First-principles data

[PBEsol] B2 PdCu (Pm-3m), (110) surface, 6.3 Å film: work function = 5.18 eV
[PBE+D3(BJ)] trigonal SnZrS4 (P-3m1), substitutional selenium impurity at the sulfur site (site 2 of 4), site fraction 1/24: substitution energy = 0.29 eV
[PBEsol] tetragonal ScGe2NbO8 (I-4), neutral vacant oxygen site (site 2 of 2), 24-atom simulation cell, with respect to the elemental phases: defect formation energy = 3.58 eV
[PET-OMAD-S (machine-learned potential)] orthorhombic InY3N4 (Pmmm): energy of formation = -1.36 eV per atom
[r2SCAN] cubic potassium molybdate(VI) (Fd-3m), neutral vacant oxygen site, calculated in a cell of 28 atoms: mean outward shift of the defect site's first shell of neighbours = 0.284 Å, largest shift of a host atom = 0.285 Å
[LDA] hexagonal VBiC2 (P63mc), sheet, 2L (remark: doubtful): ionization potential = 6.13 eV
[PBE] monoclinic BaLiB3S6 (Cc): lattice constant a = 15.22 Å, lattice constant b = 8.913 Å, lattice constant c = 8.510 Å, density = 2.392 g/cm³, mean distance to the nearest neighbour = 1.991 Å, β of the conventional cell = 117.4 ° [lab value: a = 15.116, b = 8.824, c = 8.179 Å (diffraction, on the paper's own axes)]
[rev-vdW-DF2] WHfS4 (P-6m2) (remark: doubtful): density of states within about 0.4 eV of the Fermi level = 0.152 states/eV per atom